Calculated properties

1. Ba1 In1 O6 Sb1 Sr1 (F-43m), on the lattice of BaSrNiSbO6: r2SCAN calculated Eg 3.31 eV
2. Cr1 Cu1 I6 Rb2 (P-3m1): PBEsol V/N 35.3 Å3/atom
3. Cd3 Se1 Sn2 Te4 (Imm2): PET-MAD-S 1.6 (machine-learned potential) lowest zone-centre optic mode frequency (negative when imaginary) -54.54 1/cm
4. rutile tin dioxide (P42/mnm): r2SCAN V/N 12.1 Å3/atom; vs measured: volume = 11.91 Å³/atom (diffraction)
5. Co4 Mo1 Pt1 (F-43m): r2SCAN (remark: doubtful; without LO-TO splitting) highest-frequency Γ mode without LO–TO splitting 380 1/cm
6. Ba1 In6 Pb2 (P4/mmm): r2SCAN+SOC V/N 30.4 Å3/atom
7. MgGa2SSe3 (P1): PBEsol V/N 24.3 Å3/atom
8. Ga2SeS, sheet: LDA+SOC me* 0.18 m_e
9. carbon diselenide (P42/mnm), at 4.5 GPa: r2SCAN+D3(BJ) me* 0.58 m_e
10. Fe1 Ga1 Pt2 (P4/mmm): PBEsol bulk modulus K 218 GPa
11. IrAuS4 (P2/m), +2.25% biaxial strain in the (001) plane, other dimensions held: TASK calculated Eg 0.87 eV
12. Hf3Co2Pt2Si5 (Pmm2): r2SCAN V/N 16.5 Å3/atom
13. vacancy-ordered double perovskite cesium tellurium chloride: HSE06 calculated min. direct gap 3.705 eV, Hill-averaged shear modulus GH 4.79 GPa, Young's modulus E in the Hill approximation 12.14 GPa, C11 14.05 GPa, C12 5.94 GPa, C44 5.36 GPa
14. Ge2 O12 Y5 (C2/m): PBEsol formation enthalpy -3.03 eV per atom
15. CaPbSeS (P4mm): optB88-vdW V/N 27.2 Å3/atom
16. vanadium(III) oxychloride, freestanding sheet, +4.8% biaxial strain in its plane: LDA average DOS within approximately ±0.2 eV of the Fermi level 0.916 states/eV per atom, spin polarization near the Fermi level 99.82 %, maximum site-projected spin moment 1.675 μB, E_strained − E_unstrained 43.89 meV per atom, average in-plane stress σ2D (+ tensile, − compressive) 7.075 N/m
17. Al1 La1 O6 P2 (R-3m), at 15 GPa: HSE06 volumetric change -8.730 %
18. Pt7 Ta1 (C2/m): SevenNet-l3i5 (machine-learned potential) bulk modulus K 246 GPa
19. NaGaGeO4 (I-4): PBEsol C13 38.50 GPa, C33 46.25 GPa, C44 31.08 GPa, Hill-averaged Poisson ratio 0.294, vL (polycrystal) 4.499 km/s, transverse sound velocity vt of the polycrystalline aggregate 2.429 km/s
20. Br2 Cl2 Cu1 Tl2 (I4/mmm), +2% biaxial strain in the (110) plane, other dimensions held: MACE-MPA-0 (machine-learned potential) E_strained − E_unstrained 1.988 meV per atom, mean biaxial stress (tension positive) 0.464 GPa
21. N3 Ta1 W2 (R32), on the lattice of TaV2N3: TM calculated Eg 0.00 eV
22. As2 Te1 (P-3m1), +1.5% uniaxial strain along [1-100], other dimensions held: rev-vdW-DF2 E_strained − E_unstrained 1.735 meV per atom, uniaxial stress σ (positive in tension) 1.558 GPa
23. Cu1 In1 S1 (R-3m): HSE06 calculated Eg 0.00 eV
24. LiH4PCO3 (P21/c), -2.4% uniaxial strain along [010]: r2SCAN+D3(BJ) calculated min. direct gap 6.829 eV